When TiSnO4 in Pnc2, no. 30 (uniaxial [010] strain of -2.4%) is calculated with DFT-PBE, the calculated VBM–CBM gap is 2.8 eV. When unstrained TiO2 (P42/mnm) is measured, the volume is 10.41 Å³/atom (diffraction). We ran GFN1-xTB (tight binding) on TiO2-II (uniaxial [010] strain of -3%) and found that its V/N is 9 Å³/atom. When GeSiO4 in Cmmm (+3% uniaxial strain along [010], other dimensions held) is calculated with DFT-PBE, the min. optical phonon freq. at Γ (imag. as negative) is 185.2 cm-1 and the mean clamped-ion dielectric constant is 4.043. When HfSiC2 in P63mc, no. 186 (ε_biax = +1.5% in the (10-10) plane) is calculated with PBE+SOC, the V/N is 14 Å³/atom. We ran DFT-PBEsol on Hg2ZnTe3 in C2 (+1% biaxial strain in the (100) plane) and found that its min. optical phonon freq. at Γ (imag. as negative) is 25.51 cm-1. When L12 HfAl3 is calculated with DFT-PBEsol, the V/N is 17 Å³/atom. We ran SevenNet-0 (machine-learned potential) on Ba2PbHfO6 in P4/mmm and found that its enthalpy of formation is -2.6 eV per atom. We ran DFT (LDA) on rutile MoO2 in P42/mnm (-1% uniaxial strain along [110]) and found that its magnetic moment per atom is 0.5 μB per atom. We ran DFT-PBEsol on Sc2GaAlO6 in R3, no. 146 (+2.25% [0001]/[1-100] shear strain) (remark: doubtful) and found that its average electron effective mass is 2.37 m_e. When InGaAlP3 in P3m1, no. 156 (ε_biax = -1% in the (0001) plane) is calculated with GW (G₀W₀@LDA), the calculated VBM–CBM gap is 1.9 eV. We ran PBE+D3(BJ) on RbSnBr2I in P4/mmm and found that its enthalpy of formation is -1.3 eV per atom. When ordered Ge0.25Si0.75O2 in P2/m, no. 10 (using the ZrSi3O8 cell parameters) is calculated with DFT-PBE, the ⟨dNN⟩ is 1.846 Å and the average Ge-site bond length (6 nearest neighbors) is 1.946 Å.